Calculated properties

| Crystal | Symmetry | System | experiment | Functional | Remark | Result |
|---|---|---|---|---|---|---|
| Zn3Hg2STe4 | No. 160 | using the Cd3Hg2STe4 cell parameters | - | HSE | - | calculated Eg^dir 0.411 eV |
| TiTaFePt | No. 216 | - | - | r2SCAN+rVV10 | - | net spin moment 0.34 μ_B/atom |
| HfBi2Sb | No. 36 | - | - | GGA-PBEsol | - | N(E) within ~0.2 eV of EF 0.491 states/eV per atom; VRH shear modulus G 37.94 GPa; Hill-averaged Young's modulus 97.30 GPa; isotropic Poisson ratio (VRH) 0.282; isotropic aggregate VP 3.298 km/s; polycrystalline transverse sound velocity 1.816 km/s |
| TiSeS4 | No. 10 | -1.2% isotropic strain within the (100) plane | - | TASK | - | threshold energy for strong absorption (10 per micrometer) 1.318 eV; reflectance at 589 nm 42.22 %; n(589 nm) 2.581; imaginary part of the refractive index at 589 nm 2.246; n(193 nm) 1.098; imaginary part of the refractive index at 193 nm 2.340 |
| Hf2RuPt | No. 47 | - | - | SevenNet-0 (machine-learned potential) | doubtful: it relaxed to a cell whose proportions differ from the given one's by over 8% | average volume per atom 17.6 Å³/atom |
| HfRh2Cu | No. 123 | - | - | mBEEF | - | average volume per atom 14.3 Å³/atom |
| rosiaite-type nickel antimonate | No. 162 | - | NiSb2O6 (tetragonal trirutile, P42/mnm): band gap 3.2 eV (powder, nanostructure, UV-vis absorption) | r²SCAN | - | calculated Eg 1.92 eV |
| CsRbPdSi2 | No. 156 | - | - | r²SCAN | - | elastic tensor component C13 2.59 GPa; elastic tensor component C33 152.8 GPa; elastic tensor component C44 1.48 GPa; isotropic Poisson ratio (VRH) 0.319 |
| Ni2W2Si3Ge | No. 99 | - | - | r²SCAN | - | average volume per atom 13.0 Å³/atom |
| DyInCu3Au | No. 8 | using the DyAgCu3Au cell parameters | - | GGA-PBEsol | - | spin polarization ratio near the Fermi energy -84.95 %; max. atomic spin moment ms 4.656 μ_B |
| tin selenide (SnSe) | No. 129 | - | SnSe (orthorhombic Pnma layered): band gap 0.86 eV (300 K, earlier reports) | DFT-LDA | doubtful: the gap is so narrow that the bands may be crossed or inverted | calculated Eg 0.07 eV |
| AgGaSTe | No. 156 | - | - | HSE06+D3(BJ) | doubtful: it includes the strain energy of another functional's geometry | heat of formation 0.06 eV per atom |
| lead iron tantalate (Pb2FeTaO6) | No. 123 | - | - | mBEEF | not the ground state | heat of formation -1.92 eV per atom |
| PbSn2S3 | No. 164 | -2.25% uniaxial strain parallel to [1-100] | - | MACE-MPA-0 (machine-learned potential) | - | strain energy 1.715 meV/atom; uniaxial tensile stress (negative in compression) -0.923 GPa |
| MgBi2O6 | No. 136 | +3% uniaxial strain parallel to [110] | MgBi2O6 (P42/mnm): optical gap 1.8 eV (at an unstated temperature, on a degenerate n-type polycrystal) | B3PW91 | - | calculated Eg^dir 1.260 eV |
| MgPbBi2 | No. 123 | - | - | r²SCAN | - | average volume per atom 29.3 Å³/atom |
| D022 NbAl3 | I4/mmm | -2% biaxial strain in the (110) plane | - | r²SCAN | - | strain component in the direction normal to (110) 0.557 % |
| BiCuO2 | No. 166 | - | - | AM05+U | - | calculated Eg 0.91 eV |
| ZrW2MoSe3S5 | Pm | - | - | r2SCAN+D3(BJ) | - | N(E) within ~0.4 eV of EF 0.251 states/eV per atom |
| lithium azide (LiN3) | No. 166 | +3.38% shear deformation between [0001] and [1-100] | - | HSEsol | - | calculated Eg^dir 5.322 eV |
| C12H12Br4CuN2 | No. 2 | +0.8% isotropic strain within the (100) plane | unstrained C12H12Br4CuN2 (P-1): volume 12.62 Å³/atom (120 K, diffraction) | rVV10 | - | average volume per atom 12.3 Å³/atom |
| CsSrCO3F | No. 187 | -3% isotropic strain within the (11-20) plane | - | r²SCAN | - | average volume per atom 17.0 Å³/atom |
| InF3 | R-3c | -2% biaxial strain in the (0001) plane | unstrained InF3 (R-3c): volume 15.19 Å³/atom (diffraction) | MACE-MPA-0+D3(BJ) (machine-learned potential) | - | average volume per atom 14.9 Å³/atom |
| Al2InGaSe2S2 | No. 8 | Cm site ordering, fraction of unlike pairs = 0% | - | rev-vdW-DF2 | doubtful: it relaxed to a cell whose proportions differ from the given one's by over 8% | average volume per atom 23.9 Å³/atom |
| MgCd5SeTe5 | No. 156 | - | - | PET-OMat-S (machine-learned potential) | - | VRH shear modulus G 13.63 GPa; Hill-averaged Young's modulus 36.27 GPa; elastic tensor component C11 57.04 GPa; elastic tensor component C12 26.41 GPa; elastic tensor component C13 22.90 GPa; elastic tensor component C33 62.23 GPa |
| NaF5 | No. 141 | at 20 gigapascals | - | G0W0+BSE | - | median energy of optical transitions 1.764 eV |
| Ti3MnPd4 | No. 123 | -1.6% isotropic strain within the (001) plane | - | GGA-PBEsol | - | average volume per atom 14.3 Å³/atom |
| InAl3N3As | P3m1 | - | - | vdW-DF | - | N(E) within ~0.2 eV of EF 0.114 states/eV per atom |
| Au5CoNi2 | No. 139 | - | - | PET-OMat-S (machine-learned potential) | - | average volume per atom 15.4 Å³/atom |
| Ca8Ir | Fm-3m | - | - | GGA-PBEsol | - | heat of formation -0.12 eV per atom |
| MoCoGe | Pnma | - | - | GGA-PBEsol | - | average volume per atom 13.0 Å³/atom |
| Y4AlSiNO8 | No. 14 | - | band gap 4.56 eV (powder, 295 K, diffuse reflectance) | r2SCANh | - | calculated Eg 5.13 eV |